DFT results

Formula & Space group & Case & Functional & Remark & Result & experiment \\
\hline
LaBiAl$_{2}$O$_{6}$ & P$\bar{3}$m1 & - & DD-r²SCANH & - & computed energy gap 3.98 eV & - \\
LaZnGe & P6$_{3}$/mmc & - & r²SCAN & - & lowest zone-centre optic mode frequency (negative when imaginary) 70.78 cm^-1 & - \\
Mo2Al3 & I4/mmm & at 1.5 GPa & PET-OMAD-S (machine-learned potential) & - & mean atomic volume 15.0 Å3/atom & - \\
Sr2HfPtO6 & Fm-3m & - & MACE-MPA-0 (machine-learned potential) & - & lowest zone-centre optic mode frequency (negative when imaginary) -129.2 cm^-1 & - \\
TaW$_{6}$Ru & P4/mmm & - & PBEsol & - & bulk elastic modulus 306 GPa & - \\
WCrNi$_{6}$ & Pmm2 & - & HSE06 & - & DOS within ~0.4 eV of E$_{F}$ 0.407 states/eV per atom; largest local magnetic moment (spin contribution) 3.133 μ_B & - \\
Ta$_{2}$NbMo$_{3}$ & I4/mmm & ordered, space group I4/mmm, 56% unlike pairs & r²SCAN & - & DOS within ~0.4 eV of E$_{F}$ 0.741 states/eV per atom; total energy with respect to the P4/mmm-ordered phase 0.571 meV/atom & - \\
Ta$_{9}$Cu & Cmmm & at p = 1.5 GPa & r²SCAN & - & DOS within ~0.2 eV of E$_{F}$ 1.183 states/eV per atom & - \\
B$_{5}$P$_{2}$As$_{2}$Sb & R3m & - & PET-OMAD-S (machine-learned potential) & - & E$_{f}$ -0.04 eV atom⁻¹ & - \\
C15 ZrCr$_{2}$ & Fd$\bar{3}$m & +1.5% biaxial strain parallel to (111) & PET-OMAD-S (machine-learned potential) & - & strain energy per atom 2.944 meV/atom; average in-plane stress (σ$_{xx}$ + σ$_{yy}$)/2 (tensile > 0) 2.151 GPa & - \\
CoPt$_{7}$ & Fm$\bar{3}$m & +1% biaxial strain parallel to (001) & LDA & doubtful & magnetic moment per atom 0.45 Bohr magnetons per atom & - \\
defect chalcopyrite MnGa$_{2}$Se$_{4}$ & - & - & HSE06 & - & largest local magnetic moment (spin contribution) 4.494 μ_B; median energy of optical excitations 6.355 eV & ordered moment = 4.8 μB (for Mn, neutron powder diffraction at 4.2 and 3 K) \\
Pd3Cu2In2 & R-3m & +0.5% biaxial strain in the (0001) plane & r²SCAN & - & computed energy gap 0.00 eV & - \\
perovskite BiInO$_{3}$ & Pna2$_{1}$ & - & r²SCAN & - & absorption edge at α = 10 μm⁻¹ 3.614 eV; optical reflectance for 589 nm light 17.80 %; refractive index at a wavelength of 589 nm 2.460; extinction coefficient k at 589 nm 0.000; refractive index at a wavelength of 193 nm 2.031; extinction coefficient k at 193 nm 1.511 & - \\
CH$_{3}$I & P2$_{1}$/c & - & PBEsol+D3(BJ) & - & computed energy gap 3.27 eV & - \\
C6H4N2O4 & P21/c & at 3 GPa & HSE06+D3 & - & length of lattice vector a 5.401 angstrom; unit cell dimension b 5.260 angstrom; unit-cell edge length c 11.26 angstrom; crystal density 1.919 g/cm^3; average nearest-neighbor distance 1.169 angstrom; minimum distance from O to its nearest neighbors 1.220 angstrom & C6H4N2O4 (P21/c): a = 5.684 Å (single crystal, single-crystal diffraction, on the paper's own axes) \\
Y₄CaSrO₈ & Amm2 & - & HSE06 & - & computed energy gap 4.72 eV & - \\
Rb$_{5}$RhTeO$_{2}$ & P4/mmm & fixed Rb$_{5}$RhSeO$_{2}$ cell & DD-r²SCANH & - & computed energy gap 3.47 eV & - \\
Rb$_{3}$ClBr$_{2}$ & P$\bar{3}$m1 & - & MACE-MPA-0+D3(BJ) (machine-learned potential) & - & lowest zone-centre optic mode frequency (negative when imaginary) 48.41 cm^-1 & - \\
PdTe & Fm$\bar{3}$m & +0.5% biaxial strain parallel to (001) & r²SCAN & without LO-TO splitting & highest phonon wavenumber at q = 0 (without LO–TO splitting) 142 cm^-1 & - \\
Fe$_{2}$Pd$_{2}$Ni$_{5}$ & C2/m & +1.5% biaxial strain parallel to (010) & SevenNet-l3i5 (machine-learned potential) & - & mean atomic volume 12.3 Å3/atom & - \\
GaAl3P4 & Pmm2 & -0.75% biaxial strain in the (100) plane & HSE06 & - & computed minimum direct band gap 2.209 eV & - \\
WRu3NiSi5 & P4mm & - & PBEsol & - & E$_{f}$ -0.48 eV atom⁻¹ & - \\
ZrTaN$_{2}$ & Pmma & - & WC & - & DOS within ~0.2 eV of E$_{F}$ 0.406 states/eV per atom & - \\
K$_{6}$H$_{2}$ClF$_{3}$ & Cm & - & r²SCAN & - & average electron effective mass 0.55 m_0 & - \\
Cd3SSe2 & P3m1 & +2.4% uniaxial strain along [0001] & PBE0@PBE & - & computed energy gap 2.07 eV & - \\
Ti$_{5}$Ta & P$\bar{6}$2m & under uniaxial strain of +2.4% in the [0001] direction & HSE12s & - & computed energy gap 0.00 eV & - \\
LaFe$_{2}$Ga & P6$_{3}$/mmc & NSP calculation & optB88-vdW & - & DOS within ~0.4 eV of E$_{F}$ 1.272 states/eV per atom & - \\
TaZnAl$_{2}$ & I$\bar{4}$m2 & - & HSE06 & - & E$_{f}$ -0.22 eV atom⁻¹ & - \\
2H-AgAlO$_{2}$ & - & strained +2.4% in shear between [11$\bar{2}$0] and [1$\bar{1}$00] & WC & - & average electron effective mass 0.49 m_0 & - \\
Hf$_{2}$CSb & P6$_{3}$/mmc & - & SevenNet-0 (machine-learned potential) & without LO-TO splitting & highest phonon wavenumber at q = 0 (without LO–TO splitting) 417 cm^-1 & - \\
Pb$_{6}$CdS$_{7}$ & I4/mmm & +0.5% biaxial strain parallel to (001) & PET-OMAD-S (machine-learned potential) & - & mean atomic volume 25.2 Å3/atom & - \\